First-principles data

| Compound | Space group | System | Functional | Remark | Result | observed |
|---|---|---|---|---|---|---|
| tetragonal MnCo2Ga4 | P4/mmm | neutral Mn monovacancy (VMn), 28-atom cell, from the pure elements | r2SCAN+rVV10 | doubtful: it includes the strain energy of another functional's geometry | formation energy 0.91 eV | - |
| TiNi5Si | P4/mmm | Ag substituting for Ni (12-fold site), 1 in 20 | MS-B86bl | doubtful: it includes the strain energy of another functional's geometry | substitution energy 1.68 eV | - |
| orthorhombic SrAg3Al2 | Cmcm | neutral Ag monovacancy (VAg) (8-fold site), 24-atom cell | DFT (PBEsol) | - | density of states within about 0.4 eV of the Fermi level 0.409 states/eV per atom | - |
| rhombohedral Sb3Te2 | R-3m | - | SCAN+rVV10 | doubtful: it includes the strain energy of another functional's geometry | formation energy -0.01 eV/atom | - |
| triclinic CoPt4Cu5 | P-1 | (100)-oriented surface, 8.5 Å film | DFT (r2SCAN) | - | work function 4.93 eV | - |
| orthorhombic ordered Sn0.375Ge0.625 | Fmm2 | Sb-on-Ge substitution (SbGe) (site 2 of 3), 1 in 20 | DFT-LDA | - | substitution energy 0.41 eV | - |
| rhombohedral SrCaNF | R3m | (11-20)-oriented surface, 7.2 Å film | sX-LDA | - | ionization potential 2.90 eV | - |
| cubic CrAl7 | Fm-3m | neutral Al monovacancy (VAl) (next to 10 Al and 2 Cr), 32-atom cell | rev-vdW-DF2 | - | density of states within about 0.4 eV of the Fermi level 0.499 states/eV per atom; spin polarisation near the Fermi level 6.09 %; largest spin moment on one atom 2.811 μB | - |
| orthorhombic Cs2Mn3Te4 | Ibam | neutral Cs monovacancy (VCs), 36-atom cell, from the pure elements | DFT (PBEsol) | not the ground state; doubtful: it relaxed to a cell whose proportions differ from the given one's by over 8% | formation energy 2.22 eV | - |
| Ba2Sr3Ca4 | C2/m | neutral Ca vacancy (next to 2 Ba, 4 Ca and 6 Sr), 36-atom cell, from the pure elements | optPBE-vdW | doubtful: it includes the strain energy of another functional's geometry | formation energy 0.94 eV | - |
| orthorhombic TaW3Mo8 | Immm | (001)-oriented surface, 4.7 Å film | hybrid DFT (HSE06) | - | work function 3.78 eV | - |
| hexagonal Sc2ZrS3 | P63/mmc | Ti-on-Zr substitution (TiZr), 1 in 6 | r2SCAN+SOC | - | density of states within about 0.4 eV of the Fermi level 0.465 states/eV per atom | - |
| cubic SrW4O12 | Im-3m | neutral interstitial C atom (C_i), 34-atom cell | hybrid DFT (HSE06) | doubtful: the cell's symmetry or starting geometry may have kept it from a lower structure | density of states within about 0.4 eV of the Fermi level 0.189 states/eV per atom | - |
| tetragonal SrAgZnSi2 | I-4m2 | (100)-oriented surface, 8.5 Å film | OFR2 | - | work function 3.55 eV | - |
| rocksalt MgTe | - | - | DFT (r2SCAN) | - | volume 26.3 Å³/atom | MgTe (P63mc): volume = 33.00 Å³/atom (diffraction) |
| Rh2In2Sn | - | (10-10) surface slab, about 8 Å thick (on the ordered crystal's own axes), with Pb for the outermost In | DFT (PBEsol) | - | density of states within about 0.2 eV of the Fermi level 0.528 states/eV per atom | - |
| trigonal TaSn4S6Se4 | P3m1 | N-on-S substitution (NS) (site 6 of 6), 1 in 18 | HSEsol | - | density of states within about 0.4 eV of the Fermi level 0.240 states/eV per atom | - |
| rhombohedral Sc4Ir2PdZn | R-3m | - | hybrid DFT (HSE06) | - | density of states within about 0.4 eV of the Fermi level 0.410 states/eV per atom | - |
| NaAg3S2 | Fd-3m | Ni substituting for Ag, 1 in 12 | DFT (r2SCAN) | - | substitution energy 0.53 eV | - |
| RuCo2PtAl4 | - | (11-20) surface slab, about 8 Å thick ({110} on the underlying cubic axes), with Ge for the outermost Al | DFT (r2SCAN) | - | work function 4.81 eV | - |
| tetragonal SrIr2Si2 | I4/mmm | neutral Si monovacancy (VSi), 45-atom cell | DFT-LDA | - | density of states within about 0.4 eV of the Fermi level 0.334 states/eV per atom | - |
| LaAlGe2 | Cmcm | (001) surface, 11.8 Å film | hybrid DFT (HSE06) | - | work function 3.55 eV | - |
| monoclinic PtCo2NiIrAl5 | Cm | - | MACE-MPA-0 (machine-learned potential) | doubtful | energy of mixing from PtCo2Ni2Al5 and PtCo2Ir2Al5 in the R3m structure -0.333 meV/atom | - |
| FeIr3 | P4/mmm | Cd substituting for Ir (site 1 of 2), 1 in 24 | hybrid DFT (HSE06) | - | density of states within about 0.4 eV of the Fermi level 0.662 states/eV per atom; net spin moment of the cell 0.004 μB; largest spin moment on one atom 3.668 μB | - |